First-principles data

Q: What does MS2 give for PdMoHf2 [Fm-3m, cubic]?
A: The volume is 17.4 Å3/atom.

Q: What does GGA-PBEsol give for NaAsTe2 [R3m, rhombohedral]?
A: The harmonic average of the effective mass of holes over crystal directions is 0.544 m_0, the G_Hill is 16.51 GPa, the polycrystalline Young's modulus (Hill) is 42.88 GPa, the elastic stiffness constant C11 is 67.63 GPa and the elastic stiffness constant C12 is 23.21 GPa.

Q: What does r²SCAN give for Al4PN2Sb [P-4m2, tetragonal] (remark: without LO-TO splitting)?
A: The highest-frequency Γ mode without LO–TO splitting is 652 cm-1.

Task: estimate the r2SCAN+D3(BJ) result for Hg3GeO4 [P1, triclinic] (remark: without LO-TO splitting).
Answer: highest-frequency Γ mode without LO–TO splitting 797 cm-1

Task: estimate the MS1 result for Ta2AlLuO8 [Imm2, orthorhombic].
Answer: volume 11.6 Å3/atom

Task: estimate the SevenNet-l3i5+D3(BJ) (machine-learned potential) result for BeZnS2 [Pmn21].
Answer: volume 16.5 Å3/atom

Q: What does HSE06+D3 give for Sc2H2FBr3 [P3m1]?
A: The softest optical mode frequency at q = 0 (negative if unstable) is 14.77 cm-1.

Task: estimate the vdW-DF result for rhodium(III) fluoride [R-3c, rhombohedral].
Answer: volume 12.4 Å3/atom
Experimentally, it has a volume of 11.64 Å³/atom (diffraction).

Task: estimate the r2SCAN+D3(BJ)-ATM result for ordered BeZnTe1.5Se0.5 [Pm, monoclinic].
Answer: harmonic average of the effective mass of holes over crystal directions 0.358 m_0

Task: estimate the r²SCAN result for LiSbO2 [C2/c, monoclinic] (remark: without LO-TO splitting).
Answer: highest-frequency Γ mode without LO–TO splitting 619 cm-1

Q: What does PET-MAD-S 1.6 (machine-learned potential) give for alpha-GeTe [R3m]?
A: The mean κ_lat (T = 300 K) is 4.376 W m⁻¹ K⁻¹, the lattice contribution to the thermal conductivity normal to the c axis at 300 K is 5.207 W m⁻¹ K⁻¹, the κL,c(300 K) is 2.714 W m⁻¹ K⁻¹ and the orientation-averaged phonon thermal conductivity at 300 K for isotopically pure material is 4.533 W m⁻¹ K⁻¹.
Experiment gives GeTe (R3m) a thermal conductivity of 8 W/(m K) (rhombohedral, 300 K, total, p-type with high carrier concentration), a thermal conductivity of 8 W/(m K) (300 K) and a thermal conductivity of 4.4 W/(m K).

Task: estimate the GGA-PBEsol result for In2ScN3 [P3m1, trigonal].
Answer: computed smallest valence-to-conduction band gap at the same k-point 0.742 eV

Task: estimate the PET-OMAD-S (machine-learned potential) result for ZnTi6Sb2 [P-62m, hexagonal].
Answer: enthalpy of formation -0.40 eV atom⁻¹

Q: What does HSE06 give for Nb3Zr3N4 [R32, rhombohedral]?
A: The softest optical mode frequency at q = 0 (negative if unstable) is 160.4 cm-1.

Q: What does MACE-MPA-0 (machine-learned potential) give for InB2AsSb2 [P3m1, trigonal]?
A: The elastic stiffness constant C44 is 3.11 GPa and the νH is 0.366.

Task: estimate the EAM (force field) result for CuAu2Pd5 [I4/mmm, tetragonal].
Answer: softest optical mode frequency at q = 0 (negative if unstable) 59.45 cm-1

Task: estimate the MACE-MPA-0 (machine-learned potential) result for ZnCuY [C2/m, monoclinic].
Answer: G_Hill 22.71 GPa, polycrystalline Young's modulus (Hill) 61.30 GPa, νH 0.350, vL (polycrystal) 3.947 km s⁻¹, transverse elastic wave velocity in the polycrystal 1.896 km s⁻¹ and Debye temperature from elastic constants 237.5 K

Task: estimate the r2SCAN-L result for AuKBaF6 [C2, monoclinic] (in the BaAgAuF6 lattice).
Answer: computed E_gap 1.47 eV

Task: estimate the HSE03 result for Ga3P2Sb [I-4m2, tetragonal] (+2.4% biaxial strain parallel to (001), zero out-of-plane strain).
Answer: computed E_gap 0.89 eV
Measurements on Ga3P2Sb (alloy, F-43m) find a band gap of 1.65 eV (film).

Task: estimate the HSE06 result for lutetium orthotantalate [P2/c, monoclinic] (under uniaxial strain of +1.6% in the [010] direction).
Answer: softest optical mode frequency at q = 0 (negative if unstable) 92.41 cm-1

Q: What does r²SCAN give for corundum-type gallia ((10-10) biaxial strain, ε = -3.6%) (remark: without LO-TO splitting)?
A: The highest-frequency Γ mode without LO–TO splitting is 760 cm-1.
Measurements on Ga2O3 (corundum, R-3c) find a highest zone-centre phonon of 686.7 cm⁻¹ (film, Raman scattering).

Q: What does HSE06 give for Cs2Li3AgCl4I2 [P1] (remark: doubtful: it includes the strain energy of another functional's geometry)?
A: The formation energy referenced to the P21/m phases of CsLi2Cl2I and CsAg2Cl2I is -0.586 meV atom⁻¹.

Q: What does LDA give for zincblende gallium(III) phosphide [F-43m, cubic]?
A: The volume is 20.1 Å3/atom.
Experimentally, it has a volume of 20.24 Å³/atom (diffraction).

Task: estimate the r²SCAN result for FeFrF6 [R-3m, rhombohedral].
Answer: softest optical mode frequency at q = 0 (negative if unstable) -36.64 cm-1